Computed values

Within DFT-PBEsol, a (100)-oriented Ni3Pt5Co2 surface (C2/m) (thickness t = 4.1 Å) is found to have a near-Fermi-level density of states (DOS, window half-width ≈ 0.2 eV) of 1.462 states/eV per atom, a spin polarisation near the Fermi level of -68.18 % and a largest local spin magnetic moment μ_spin of 2.103 μB.
Within DFT (r2SCAN), RbLiSnBr3Cl3 (P1) is found to have a V/N of 32.3 Å3/atom.
Within OFR2, orthorhombic perovskite SnCdO3 is found to have a calculated band-gap energy of 1.06 eV. When SnCdO3 (Pnma) is measured, the band gap is 3.0 eV (powder).
Within r²SCAN+D3(BJ), the (0001) surface of Fr2RbSb (P63/mmc) (6.0 Å film) is found to have an IP of 1.87 eV.
a (11-20)-oriented Al3NiPt surface (P3m1) (thickness t = 8.2 Å) was studied in WC, where its vacuum work function equals 4.79 eV.
Within DFT (r2SCAN), a (100)-oriented WMnGa2O8 surface (Cmmm) (thickness t = 9.5 Å) is found to have a vacuum work function of 7.06 eV.
Within hybrid DFT (HSE06), cation-ordered rock-salt NbLi3O4 (remark: doubtful: it includes the strain energy of another functional's geometry) is found to have a formation energy per atom of -2.55 eV atom⁻¹.
a (11-20)-oriented Cu5Ni surface (P-3m1) (thickness t = 7.5 Å) was studied in HSE12s (remark: doubtful: it includes the strain energy of another functional's geometry), where its surface energy equals 1.34 J/m^2.
Within MACE-MPA-0 (machine-learned potential), a neutral Se vacancy (site 2 of 5) in Cd3Zn3SSe5 (P3m1) (36-atom cell, from the pure elements) is found to have a formation enthalpy of 2.99 eV.
a (100)-oriented Al8Nb3 surface (C2/m) (thickness t = 13.8 Å) was studied in DFT-PBEsol, where its near-Fermi-level density of states (DOS, window half-width ≈ 0.2 eV) equals 0.395 states/eV per atom.
A substitutional Mo impurity at the Zn site (Mo_Zn) in stannite-type ZnCu2SiTe4 (1/4 substitution) was studied in DFT (LDA) (remark: doubtful: the moment doesn't fit the electron count, so bands are partly filled on this k-mesh), where its total magnetic moment per cell equals 1.775 μB and its largest local spin magnetic moment μ_spin equals 1.004 μB.
Within hybrid DFT (HSE06), In3Au3Ba (Pmmn) is found to have a formation energy per atom of -0.53 eV atom⁻¹.
Within HSE12, a (100)-oriented NbFr2SeBr5 surface (I4mm) (thickness t = 15.1 Å) is found to have a calculated direct gap Eg,dir of 2.792 eV.
Within r²SCAN0, a neutral Mg-on-Cd antisite (site 1 of 2) in MgCdS2 (P3m1) (32-atom cell) is found to have a calculated widest DOS gap near the Fermi level EF of 3.990 eV and a calculated electronic gap between occupied and empty levels of 3.990 eV.
The (100) surface of SrCrNiP2 (I-4m2) (7.6 Å film) was studied in DFT (r2SCAN) (remark: doubtful), where its surface energy equals 1.47 J/m^2.
A neutral Pd vacancy in Ba4Pd3 (I-43d) (28-atom cell, Ba-rich) was studied in DFT (r2SCAN), where its formation enthalpy equals -0.16 eV.
Within SOGGA, SnNi9Hf2 (P4/mmm) is found to have a near-Fermi-level density of states (DOS, window half-width ≈ 0.4 eV) of 0.363 states/eV per atom.
Ta substituting for Te in Fr4TeO5 (I4) (1 in 4) was studied in OFR2, where its total magnetic moment per cell equals 1 μB.
Within hybrid DFT (HSE06), a (001)-oriented PdYGe2 surface (Cmcm) (thickness t = 8.5 Å) is found to have a near-Fermi-level density of states (DOS, window half-width ≈ 0.2 eV) of 0.366 states/eV per atom.
A neutral Cs vacancy in CsAuTe2Se (C2/c) (40-atom cell, from the pure elements) was studied in PET-MAD-S 1.6 (machine-learned potential), where its formation enthalpy equals 3.09 eV.
Within hybrid DFT (HSE06), a substitutional C impurity at the B site (C_B) in NiCr2B2 (P4/mbm) (1/16 substitution) (remark: doubtful: it includes the strain energy of another functional's geometry) is found to have a substitutional energy of 1.55 eV.
Pb16Ca7Ba (Pm) was studied in DFT (r2SCAN), where its volumetric mass density equals 8.108 g/cm³, its average nearest-neighbor distance ⟨dNN⟩ equals 3.218 angstrom, its a-axis lattice constant equals 9.258 angstrom, its length of lattice vector b equals 7.038 angstrom, its length of lattice vector c equals 11.74 angstrom and its interaxial angle β in the conventional cell equals 92.54 deg.
A substitutional S impurity at the O site (S_O) (site 1 of 3) in thortveitite-type Ca2As2O7 (1/21 substitution) was studied in SevenNet-l3i5 (machine-learned potential) (remark: doubtful: the cell's symmetry or starting geometry may have kept it from a lower structure), where its substitutional energy equals 2.78 eV.
a (100)-oriented NiCuO2 surface (C2/m) (thickness t = 7.2 Å) was studied in MACE-MPA-0 (machine-learned potential), where its surface energy equals 0.82 J/m^2.